DFT results

According to HSE06, Cl6CuK2Mn (Pbam, no. 55) has a calculated lowest direct bandgap of 0.37 eV.
At the HSE06 level, Cs2SnGeBr6 (R3m) shows a calculated lowest direct bandgap of 1.04 eV. Measurements on Cs2SnGeBr6 (alloy, Pm-3m) find a band gap of 1.9 eV (diffuse reflectance).
According to r2SCAN, AsClO4Th (C2/m, no. 12) has a calculated density of 5.60 g/cm3, an energy relative to the most stable decomposition products of -57 meV/atom and an atomization energy per atom of 5.60 eV per atom.
According to r²SCAN0, ordered Rb0.2Li0.8F (Cmcm, no. 63) has a calculated lowest direct bandgap of 10.16 eV, a calculated density of 3.30 g/cm3 and an energy relative to the most stable decomposition products of 34 meV/atom.
According to PBE, Cu3Ti (Pmmn, no. 59) has a calculated density of 7.60 g/cm3, an energy relative to the most stable decomposition products of 2 meV/atom, an atomization energy per atom of 4.07 eV per atom and a D(EF) of 0.73 per eV per atom.
At the r²SCAN+rVV10 level, LuOBr (Pnma) shows a calculated density of 7.97 g/cm3, an energy relative to the most stable decomposition products of 229 meV/atom and an atomization energy per atom of 5.94 eV per atom.
At the PBE level, ZnWO4 (P2/c) shows a calculated density of 7.61 g/cm3, an energy relative to the most stable decomposition products of -6 meV/atom and an atomization energy per atom of 5.59 eV per atom. Measurements on it find a density of 7.8 g/cm³ (experimental density).
According to PBE, As2CdSn (Pna2_1, no. 33) has a calculated density of 5.38 g/cm3, an energy relative to the most stable decomposition products of 9 meV/atom, an atomization energy per atom of 2.59 eV per atom and a D(EF) of 0.003 per eV per atom. In experiments on As2CdSn (chalcopyrite, I-42d), the density is 5.716 g/cm³ (X-ray).
According to PBEsol, BRh3Sc (Pmmm, no. 47) has a calculated density of 8.93 g/cm3 and a D(EF) of 0.73 per eV per atom.
According to r2SCAN, Cu5F14 (P-1, no. 2) has a calculated VBM–CBM gap of 0.72 eV.
According to r2SCAN, BeIrLu (Imm2, no. 44) has a cell volume per atom of 16.0 Å^3/atom.
According to r²SCANh, TlCrS2 (R-3m) has a cell volume per atom of 20.8 Å^3/atom. In the lab, TlCrS2 (R3m) shows a volume of 19.80 Å³/atom (diffraction).
According to PBE, MnTlAs (P4/nmm) has a maximum atomic magnetic moment μ_max of 3.27 μ_B, a saturation magnetization of 0.00 T, an unsigned degree of spin polarisation at EF of 0.0 % and an E(lowest non-FM order) − E(FM) of -211 meV per magnetic atom.
At the r2SCAN level, delafossite CuAlO2 (R-3m) shows a calculated density of 5.14 g/cm3, an energy relative to the most stable decomposition products of -30 meV/atom and an atomization energy per atom of 5.58 eV per atom. Experimentally, it has a density of 5.104 g/cm³ (rhombohedral, X-ray).
At the r²SCAN+rVV10 level, AuCs3Se (R3c, no. 161) shows a cell volume per atom of 52.5 Å^3/atom.
At the HSE06 level, C2K2O4 (Pbam, no. 55) shows a calculated lowest direct bandgap of 4.43 eV.
At the r²SCAN+rVV10 level, La2ThC2 (P-3m1) shows a ΔHf of -0.32 eV per atom.
According to r²SCAN+U, CaFeO3 (P2_1/m, no. 11) has a total magnetic moment per atom of 0.00 μB/atom.
At the r2SCAN level, SrHgPb (P3m1) shows a compression modulus of 33 GPa.
According to r²SCAN+rVV10, ordered Mg0.75Cd0.25Se (P-43m, no. 215) has a ΔHf of -1.27 eV per atom.
According to r2SCAN, B4CrY (Pbam, no. 55) has a maximum atomic magnetic moment μ_max of 1.66 μ_B, a saturation magnetization of 0.00 T, an unsigned degree of spin polarisation at EF of 0.0 % and an E(lowest non-FM order) − E(FM) of -224 meV per magnetic atom.
According to HSE06, AgF3Mn (I4/mcm, no. 140) has a ΔHf of -2.18 eV per atom.
At the PBE level, Br3I2Re3S2 (I4, no. 79) shows a total magnetic moment per atom of 0.00 μB/atom.
At the r²SCAN+D4 level, BrHgI (Pca2_1, no. 29) shows a cell volume per atom of 36.7 Å^3/atom.